First-principles data

According to MACE-MPA-0 (machine-learned potential), Co10LaNd [Pmmm, No. 47] (-0.5% biaxial strain parallel to (100)) has an average volume per atom of 14.4 Å³/atom.
According to GGA-PBE, Al2AsGaP2 [P3m1, No. 156] has an average volume per atom of 21.7 Å³/atom.
According to PET-OMat-S (machine-learned potential), Nd2O7V2 [Fd-3m, No. 227] (-1.5% biaxial strain parallel to (001)) has an average volume per atom of 12.3 Å³/atom.
According to GFN1-xTB (tight binding), Ga3In2P5 [R3m, No. 160] (-1.5% biaxial strain parallel to (0001)) has an average volume per atom of 23.2 Å³/atom.
According to DFT-LDA, Al2Ru [Fm-3m, No. 225] has an average volume per atom of 16.0 Å³/atom.
Experimentally, unstrained Se4TiZr (P2/m) has a volume of 23.13 Å³/atom (diffraction). At the DFT-LDA level, Se4TiZr [P2/m, No. 10] (-1.5% biaxial strain parallel to (100)) shows an average volume per atom of 21.4 Å³/atom.
According to SevenNet-0 (machine-learned potential), Fe6GeSi [P4/mmm] has an average volume per atom of 11.7 Å³/atom.
At the vdW-DF-cx level, PbSiSn3 [R3m, No. 160] shows an average volume per atom of 33.7 Å³/atom.